compound; symmetry; system; method; remark; atomic volume [Å3/atom]; experimental value
WPd₂Au; R3̄m, rhombohedral; -; DFT-PBEsol; -; 15.4; -
Ni₃Fe; I4/mmm, tetragonal; -; DFT-r2SCAN; -; 10.8; Ni3Fe (Pm-3m): volume 11.14 Å³/atom (diffraction)
Ta₄MoRuC₂N₄; Cm, monoclinic; under biaxial strain of +0.5% in the (001) plane; MACE-MPA-0 (machine-learned potential); doubtful: it relaxed to a cell whose proportions differ from the given one's by over 8%; 11.3; -
MgLa3N; Pmmm; -; DFT-HSE06; -; 28.4; -